potassium hexachlorotitanate(IV) [P21/c, monoclinic], in the K2SnCl6 lattice by r²SCAN => mean distance to the nearest neighbour 2.544 Å, mean distance from the Ti site to its 6 nearest neighbours 2.357 Å
Ti5Co11 [P4mm], +0.8% biaxial strain in the (100) plane by PBEsol => magnetic moment 0.42 μB per atom
Nb2AsP [P-6m2] by PBE => density of states within about 0.2 eV of the Fermi level 0.223 states/eV per atom, mean Fermi velocity 3.110 10⁵ m/s
P2MoO8 [Pnnm, orthorhombic] by PET-OMat-S (machine-learned potential) => volume 13.9 Å³ per atom
goethite (HFeO2) [Pnma, orthorhombic], (001)-plane biaxial strain: +0.75% by PBE (remark: not the ground state; doubtful) => density of states within about 0.4 eV of the Fermi level 0.732 states/eV per atom, spin polarisation near the Fermi level -24.09 %, energy relative to the unstrained cell 0.471 meV/atom
Cu2SSe [P3m1, trigonal], at p = 5 GPa by PET-OMat-S (machine-learned potential) => volume 17.5 Å³ per atom
zirconium(III) nitride [P63/mmc, hexagonal], (11-20)-plane biaxial strain: -1.5% by PET-MAD-S 1.6 (machine-learned potential) => energy relative to the unstrained cell 9.559 meV/atom, mean in-plane stress, positive in tension -8.713 GPa
Ta3CaBa2O9 [P4/mmm, tetragonal], in the Sr2CaTa3O9 lattice by PW91 => theoretical band gap 0.00 eV
Cu3Co3Sb2 [P-4m2, tetragonal] by BLYP (remark: doubtful: it includes the strain energy of another functional's geometry) => formation energy 0.36 eV per atom
MoWSSe3 [P3m1, trigonal] by PBE+D3(BJ) => formation energy -0.70 eV per atom
PtS [P42/mmc], +1.8% shear strain between [110] and [001] by PBEsol (remark: without LO-TO splitting) => highest zone-center phonon 475 cm⁻¹
zinc-blende ZnS by PBE => volume 20.1 Å³ per atom; vs observed: volume 20.51 Å³/atom (diffraction)